Cs$_{2}$TiBr$_{5}$I (I4mm), -0.5% equibiaxial strain in (110) / DFT-PBEsol / lowest ω$_{opt}$(Γ) (< 0 if imaginary): 29.02 cm^-1
ordered Cd$_{0.2}$Zn$_{0.8}$Se (R3m), -2.25% equibiaxial strain in (0001) / revM11 (remark: doubtful: the k-mesh, or the interpolation on it, may be too coarse) / computed min. direct gap: 7.757 eV [measured: Cd0.2Zn0.8Se (alloy, zincblende, F-43m): band gap 2.37 eV (film, 300 K, spectroscopic ellipsometry)]